Computed values

compound  space group  experiment  method  result
monoclinic CdLi2S4U  P2/m, monoclinic  -  r²SCAN  nearest neighbours (Li–S) 2.61 Å; nearest neighbours (U–S) 2.67 Å; nearest neighbours (Cd–S) 2.72 Å
orthorhombic CuScSe2SrTe  Cmcm, orthorhombic  -  r2SCAN+rVV10  volume 25 Å³ per atom
orthorhombic Au2Ga4SrY  Amm2, orthorhombic  -  r²SCAN  states at Fermi level with spin-orbit coupling 0.22 per eV per atom
trigonal CsI6LiTe  P312, trigonal  -  r2SCAN+rVV10  band centre from the valence band top (filled shells, I 5p) -1.01 eV
monoclinic Ca3Cu3Zn  C2/m, monoclinic  -  r²SCAN  elastic constant (C11) 63.5 GPa; elastic constant (C12) 40.2 GPa; elastic constant (C13) 32.7 GPa; elastic constant (C22) 68.9 GPa; elastic constant (C23) 34.3 GPa; elastic constant (C33) 71.8 GPa
monoclinic Ga11LaNi  C2/m, monoclinic  -  r²SCAN  electrons per atom (filled shells, La 5d) 2.1; band centre from the Fermi level (filled shells, La 5d) -2.72 eV; electrons per atom (filled shells, La 4f) 0.2; band centre from the Fermi level (filled shells, La 4f) -1.19 eV; electrons per atom (filled shells, Ni 3d) 8.9; band centre from the Fermi level (filled shells, Ni 3d) -2.18 eV
orthorhombic AgO3TeTl  Iba2, orthorhombic  -  HSE06  computed band gap 3.3 eV
cubic AuBiLi2  F-43m, cubic  volume = 18.38 Å³/atom (diffraction)  r²SCAN  volume 19 Å³ per atom
monoclinic AlCaH5  P2_1/c, monoclinic  -  r2SCAN + SOC  valence spin splitting 0.00 meV; valence spin splitting coefficient α 0.00 eV Å; conduction spin splitting 0.00 meV; conduction spin splitting coefficient α 0.00 eV Å
monoclinic Cu2NiZn  C2/m, monoclinic  -  r²SCAN  unscreened plasma energy of free electrons 6.83 eV; least unscreened plasma energy over polarisations 5.95 eV; lowest plasmon 10.91 eV; plasmonic quality −ε1/ε2 at 633 nm 0.58; sunlight absorbed by an opaque piece 31 %; daylight through a 10 nm film 28 %
tetragonal CoF4Pb  I4_1/a, tetragonal  -  HSE06  computed least direct gap 5.23 eV; computed band gap with spin-orbit coupling 4.82 eV
triclinic C4H11B10ClNO3Re  P1, triclinic  -  r2SCAN+rVV10  electrons per atom (filled shells, B 2p) 2.2; band centre from the valence band top (filled shells, B 2p) -3.31 eV; electrons per atom (filled shells, C 2p) 2.7; band centre from the valence band top (filled shells, C 2p) -5.18 eV; electrons per atom (filled shells, O 2p) 4.2; band centre from the valence band top (filled shells, O 2p) -6.10 eV